Simulation summary

Task: estimate the rev-vdW-DF2 result for wurtzite aluminium nitride.
Answer: cell volume per atom 10.6 A^3/atom
When it is measured, the volume is 10.43 Å³/atom (diffraction).

Task: estimate the GW (G0W0 from PBE) result for ordered Ge0.75Si0.25O2 (P2/m).
Answer: theoretical smallest direct gap 4.479 eV

Q: What does GGA-PBEsol give for ordered Mg0.5Zn0.5O (P3m1) (+3% uniaxial deformation along [11-20])?
A: The unit-cell parameter a is 3.263 Å, the cell length c is 5.072 Å, the density is 4.235 g cm⁻³, the mean distance to the closest neighbouring atom is 1.978 Å, the shortest bond length from Zn to its first coordination sphere is 1.986 Å and the longest Zn bond length in the first coordination shell is 1.989 Å.

Q: What does GGA-PBE give for KLaHf2O6 (Amm2) (remark: doubtful: it includes the strain energy of another functional's geometry)?
A: The heat of formation is -3.34 eV atom⁻¹.

Q: What does PET-OMat-S (machine-learned potential) give for ordered In0.25Al0.75N (P3m1) (-3.6% uniaxial deformation along [0001]) (remark: without LO-TO splitting)?
A: The ω_max(Γ) is 818 cm^-1.

Q: What does GGA-PBE give for PbMg2SSe2 (P-3m1) (on the lattice of PbCd2SSe2)?
A: The wavenumber of the lowest-lying optical phonon at the Brillouin zone centre (negative if imaginary) is 46.30 cm^-1.

Task: estimate the DFT-LDA result for CuSbCl4 (C2/m).
Answer: wavenumber of the lowest-lying optical phonon at the Brillouin zone centre (negative if imaginary) -67.03 cm^-1

Task: estimate the r2SCAN+rVV10 result for Ta2Nb3N5 (C2/m) (at 4 GPa).
Answer: average DOS within approximately ±0.2 eV of the Fermi level 0.374 states/eV per atom

Task: estimate the r2SCAN+rVV10 result for c-elemental silicon.
Answer: cell volume per atom 20.0 A^3/atom
Experimentally, Si (Fd-3m) has a volume of 20.02 Å³/atom (300 K, diffraction).

Q: What does GFN1-xTB (tight binding) give for Ga7P4As3 (R3) (+1% biaxial strain in (0001), no Poisson relaxation)?
A: The E_strain is 2.145 meV/atom and the avg. in-plane stress (+ = tension) is 1.471 GPa.

Q: What does GGA-PBEsol give for SrH2GeO4 (I-42d)?
A: The cell volume per atom is 11.2 A^3/atom.

Q: What does EAM (force field) give for Fe12Pt3Pd (I4/mmm)?
A: The shear modulus (VRH average) is 40.04 GPa, the VRH-averaged elastic modulus E is 110.4 GPa, the elastic constant C11 is 240.3 GPa, the elastic constant C12 is 74.31 GPa, the elastic constant C13 is 144.0 GPa and the elastic constant C33 is 162.7 GPa.

Q: What does RPBE give for TiCoSi (P-62m)?
A: The heat of formation is -0.75 eV atom⁻¹.

Task: estimate the r²SCAN result for Ti4CN3 (C2/m) ((001) plane strained biaxially by +2.25%).
Answer: unit-cell parameter a 10.23 Å, unit-cell edge length b 3.080 Å, cell length c 5.164 Å, density 5.093 g cm⁻³, mean distance to the closest neighbouring atom 2.117 Å and shortest bond length from C to its first coordination sphere 2.110 Å

Q: What does GGA-PBEsol give for Mn2ZrTiO6 (R3) (+1% uniaxial strain along [1-100]) (remark: doubtful)?
A: The hole effective mass (harmonic mean over directions) is 5.952 m0.

Task: estimate the PET-OMat-S (machine-learned potential) result for CoNiAl (Cm) (+2% biaxial strain in (001), no Poisson relaxation).
Answer: E_strain 10.41 meV/atom and avg. in-plane stress (+ = tension) 6.818 GPa